{"formula": "ordered W0.5Mo0.5S2", "sg": "Pmma", "case": "niobium dopant on a molybdenum site (Nb(Mo)), substitution level 1/4", "xc": "PBE+D3(BJ)", "lattice constant a [Å]": 11.95, "lattice constant b [Å]": 3.177, "lattice constant c [Å]": 5.505, "mean distance from the doped site to its 6 nearest neighbours [Å]": 2.433, "change in volume per atom [%]": 0.394}
{"formula": "Nb2AsP", "sg": "Imm2", "xc": "GGA-PBEsol", "lattice constant a [Å]": 3.355, "lattice constant b [Å]": 3.403, "lattice constant c [Å]": 11.45}
{"formula": "MoNbZr2N4", "sg": "Pmm2", "xc": "DFT-LDA", "lattice constant a [Å]": 3.003, "lattice constant b [Å]": 5.463, "lattice constant c [Å]": 5.212}
{"formula": "HfPN3", "sg": "Amm2", "case": "Si substituting for P, 1 in 6", "xc": "r²SCAN", "lattice constant a [Å]": 2.983, "lattice constant b [Å]": 5.488, "lattice constant c [Å]": 8.725, "mean distance from the doped site to its 4 nearest neighbours [Å]": 1.769, "change in volume per atom [%]": 0.986}
{"formula": "gallium monotelluride (GaTe)", "case": "arsenic dopant on a tellurium site (As(Te)) in a sheet, substitution level 1/18", "xc": "GGA-PBEsol", "lattice constant a [Å]": 4.060, "height between the outermost atoms [Å]": 5.032, "mean distance from the doped site to its 3 nearest neighbours [Å]": 2.439, "change in area per atom [%]": 0.098}
{"formula": "cubic perovskite calcium zirconium trioxide", "case": "niobium dopant on a zirconium site (Nb(Zr)), 12.5% Nb doping", "xc": "r²SCAN", "lattice constant a [Å]": 4.100, "mean distance from the doped site to its 6 nearest neighbours [Å]": 2.005, "change in volume per atom [%]": -1.046}
{"formula": "ordered Ga0.5Al0.5As", "sg": "P3m1", "case": "zinc dopant on an aluminum site (Zn(Al)), -0.8% biaxial strain in the (0001) plane, 1/9 doping", "xc": "GGA-PBEsol", "lattice constant a [Å]": 3.979, "lattice constant c [Å]": 6.638, "mean distance from the doped site to its 4 nearest neighbours [Å]": 2.423, "change in volume per atom [%]": 0.180}
{"formula": "B2 RuTi", "xc": "r²SCAN", "lattice constant a [Å]": 3.070, "experiment": "a = 3.067 Å (B2)"}
{"formula": "ReMoO6", "sg": "P4mm", "case": "F substituting for O (next to 2 Re), 4.17% F", "xc": "GGA-PBEsol", "lattice constant a [Å]": 5.329, "lattice constant c [Å]": 3.824, "mean distance from the doped site to its 2 nearest neighbours [Å]": 2.004, "change in volume per atom [%]": 0.580}
{"formula": "osbornite (titanium(III) nitride)", "xc": "GGA-PBEsol", "lattice constant a [Å]": 4.206, "density [g/cm³]": 5.523, "mean distance to the nearest neighbour [Å]": 2.103, "shortest distance between two atoms [Å]": 2.103, "experiment": "a = 4.244 Å, density 5.4 g/cm³ (cubic, 293 K)"}
{"formula": "PdPtTi2Si2", "sg": "Pmn21", "xc": "r²SCAN", "lattice constant a [Å]": 3.785, "lattice constant b [Å]": 6.346, "lattice constant c [Å]": 7.366, "density [g/cm³]": 8.511, "mean distance to the nearest neighbour [Å]": 2.479, "shortest distance between two atoms [Å]": 2.396}
{"formula": "HfTiO4", "sg": "P-421m", "case": "Zr substituting for Hf, 1 in 4", "xc": "GGA-PBEsol", "lattice constant a [Å]": 4.708, "lattice constant c [Å]": 6.161, "mean distance from the doped site to its 6 nearest neighbours [Å]": 2.083, "change in volume per atom [%]": 0.403}
{"formula": "KBiS2", "sg": "R-3m", "xc": "GGA-PBE", "lattice constant a [Å]": 4.156, "lattice constant c [Å]": 22.32, "experiment": "a = 4.13, c = 22.095 Å (293 K, synchrotron powder diffraction)"}
{"formula": "ordered In0.5Ga0.5P0.5As0.5", "sg": "Cm", "xc": "GGA-PBE", "lattice constant a [Å]": 13.70, "lattice constant b [Å]": 4.127, "lattice constant c [Å]": 11.73}
{"formula": "Si2CGe", "sg": "P3m1", "case": "Sb substituting for Ge, 1 in 9", "xc": "r²SCAN", "lattice constant a [Å]": 3.474, "lattice constant c [Å]": 5.928, "mean distance from the doped site to its 4 nearest neighbours [Å]": 2.459, "change in volume per atom [%]": 1.875}
{"formula": "SnTiS4", "sg": "C2/m", "xc": "PBE+D3(BJ)", "lattice constant a [Å]": 12.68, "lattice constant b [Å]": 3.523, "lattice constant c [Å]": 6.243, "density [g/cm³]": 3.990, "mean distance to the nearest neighbour [Å]": 2.467, "mean distance from Sn to its 6 nearest neighbours [Å]": 2.561}
{"formula": "zinc blende beryllium selenide", "sg": "F-43m", "xc": "GGA-PBE", "lattice constant a [Å]": 5.185, "density [g/cm³]": 4.193, "mean distance to the nearest neighbour [Å]": 2.245, "mean distance from Se to its 4 nearest neighbours [Å]": 2.245, "experiment": "a = 5.139 Å (sphalerite, 298 K), density 4.32 g/cm³ (zincblende, calculated (X-ray) density)"}
{"formula": "Al4CuRu", "sg": "I422", "xc": "GGA-PBE", "lattice constant a [Å]": 5.991, "lattice constant c [Å]": 5.167, "density [g/cm³]": 4.881, "mean distance to the nearest neighbour [Å]": 2.565, "shortest distance between two atoms [Å]": 2.565}
{"formula": "AlGaInN3", "sg": "Cm", "case": "zirconium dopant on an indium site (Zr(In)) (site 2 of 2), substitution level 1/6", "xc": "GGA-PBE", "lattice constant a [Å]": 12.27, "lattice constant b [Å]": 3.297, "lattice constant c [Å]": 7.888, "mean distance from the doped site to its 4 nearest neighbours [Å]": 2.069, "change in volume per atom [%]": 0.793}
{"formula": "β-gallium sesquioxide", "xc": "DFT-LDA", "lattice constant a [Å]": 12.15, "lattice constant b [Å]": 3.023, "lattice constant c [Å]": 5.764, "density [g/cm³]": 6.053, "mean distance to the nearest neighbour [Å]": 1.851, "β of the conventional cell [°]": 103.8, "experiment": "a = 4.982, c = 13.433 Å (298 K, on the paper's own axes), density 5.94 g/cm³ (β)"}
{"formula": "RbCsSCl6", "sg": "F-43m", "case": "vanadium dopant on a sulfur site, substitution level 1/4", "xc": "GGA-PBEsol", "lattice constant a [Å]": 10.01, "mean distance from the doped site to its 6 nearest neighbours [Å]": 2.304, "change in volume per atom [%]": -0.146}
{"formula": "Zn2MgO3", "sg": "Cmc21", "xc": "GGA-PBE", "lattice constant a [Å]": 3.296, "lattice constant b [Å]": 17.03, "lattice constant c [Å]": 5.249}
{"formula": "PbSnSeTe", "sg": "R3m", "case": "Br substituting for Te, 1 in 7", "xc": "GGA-PBEsol", "lattice constant a [Å]": 4.383, "mean distance from the doped site to its 6 nearest neighbours [Å]": 3.253}
{"formula": "SnInAu", "sg": "P3m1", "xc": "GGA-PBE", "lattice constant a [Å]": 3.772, "lattice constant c [Å]": 6.133, "density [g/cm³]": 9.460, "mean distance to the nearest neighbour [Å]": 2.844, "shortest distance between two atoms [Å]": 2.837}
{"formula": "Ni2TlSe2", "sg": "I4/mmm", "xc": "GGA-PBEsol", "lattice constant a [Å]": 3.810, "lattice constant c [Å]": 13.15, "density [g/cm³]": 8.344, "mean distance to the nearest neighbour [Å]": 2.534, "shortest distance between two atoms [Å]": 2.339, "experiment": "a = 3.866, c = 13.41 Å (diffraction)"}
{"formula": "α-Si3N4", "sg": "P31c", "case": "C substituting for N (site 2 of 4), 1 in 16", "xc": "GGA-PBE", "lattice constant a [Å]": 7.903, "lattice constant c [Å]": 5.600, "mean distance from the doped site to its 3 nearest neighbours [Å]": 1.822, "change in volume per atom [%]": 1.151}
{"formula": "Al2AsPO8", "sg": "I-4", "case": "cadmium dopant on an aluminum site (Cd(Al)), substitution level 1/4", "xc": "GGA-PBEsol", "lattice constant a [Å]": 7.312, "lattice constant c [Å]": 15.37, "mean distance from the doped site to its 4 nearest neighbours [Å]": 2.126, "change in volume per atom [%]": 6.142}
{"formula": "Ge2SiN4", "sg": "P21/m", "case": "carbon dopant on a nitrogen site (C(N)) (site 1 of 4), substitution level 1/16", "xc": "GGA-PBE", "lattice constant a [Å]": 8.001, "lattice constant b [Å]": 3.039, "lattice constant c [Å]": 8.025, "mean distance from the doped site to its 3 nearest neighbours [Å]": 1.879, "change in volume per atom [%]": 1.304}
{"formula": "AlBNP", "sg": "P3m1", "case": "germanium dopant on an aluminum site (Ge(Al)), substitution level 1/9", "xc": "GGA-PBEsol", "lattice constant a [Å]": 3.162, "lattice constant c [Å]": 5.314, "mean distance from the doped site to its 3 nearest neighbours [Å]": 1.970, "change in volume per atom [%]": 0.602}
{"formula": "MoAsI", "sg": "R3m", "xc": "PBE+D3(BJ)", "lattice constant a [Å]": 3.404, "lattice constant c [Å]": 19.05, "density [g/cm³]": 7.758, "mean distance to the nearest neighbour [Å]": 2.621, "mean spacing of the layers [Å]": 6.352}
{"formula": "Ba2HfZrO6", "sg": "Fm-3m", "xc": "GGA-PBE", "lattice constant a [Å]": 8.421}
{"formula": "Pb2SeTe", "sg": "R-3m", "xc": "GGA-PBE", "lattice constant a [Å]": 4.519, "lattice constant c [Å]": 22.14, "density [g/cm³]": 7.900, "mean distance to the nearest neighbour [Å]": 3.163, "shortest distance between two atoms [Å]": 3.129}